Computed values

According to r2SCAN+rVV10, Cu2ClI (Amm2) has a hole mass (harmonic mean over directions) of 0.404 m_e.
According to PBE, rock-salt SnS (Fm-3m) has a volume of 25.0 Å³/atom. As measured, it has a volume of 24.39 Å³/atom (diffraction).
At the PBE level, Ti3TlN (Pm-3m) shows a theoretical band gap of 0.00 eV.
According to PET-OMAD-S (machine-learned potential), InHg (R$\bar{3}$m, rhombohedral) (-2.25% (0001) biaxial strain) has an energy relative to the unstrained cell of 3.459 meV/atom and a mean in-plane stress, positive in tension of -0.862 GPa.
At the PBE level, ordered Hf$_{0.5}$Zr$_{0.5}$N (Amm2, orthorhombic) shows a volume of 12.0 Å³/atom.
According to PBE, VTiW$_{2}$O$_{8}$ (Pmmm, orthorhombic) ((001)-plane biaxial strain: +3%, cell clamped out of plane) (remark: doubtful) has a theoretical band gap of 0.00 eV.
According to PBE, AlFeCrSb (P2$_{1}$, monoclinic) (uniaxially strained by -2% along [001]) has a volume of 15.2 Å³/atom.
At the PBEsol level, Pb3CGe2 (P3m1) shows a density of states within about 0.2 eV of the Fermi level of 0.250 states/eV per atom, a shear modulus (Hill average) of 19.53 GPa, a Young's modulus (Hill average) of 51.73 GPa, an elastic constant C11 of 73.96 GPa, an elastic constant C12 of 37.05 GPa and an elastic constant C13 of 32.24 GPa.
According to PBE, Co$_{6}$WTa (P$\bar{6}$m2, hexagonal) (-1% (10$\bar{1}$0) biaxial strain) has a spin polarisation near the Fermi level of 12.51 %, an energy relative to the unstrained cell of 3.855 meV/atom and a mean in-plane stress, positive in tension of -4.914 GPa.
At the HSE06 level, Ge$_{2}$BiSbSe$_{5}$ (R3m, rhombohedral) (remark: doubtful: the step to a band edge, which was taken from another method's bands, may not hold here) shows a theoretical band gap of 0.18 eV.
At the rigid-ion Morse (force field) level, Ti$_{2}$ZrSr$_{3}$O$_{9}$ (P4/mmm, tetragonal) shows a volume of 12.9 Å³/atom.
According to r2SCAN, Ta3Co3Ge2Si (P-6) has a density of states within about 0.2 eV of the Fermi level of 0.640 states/eV per atom.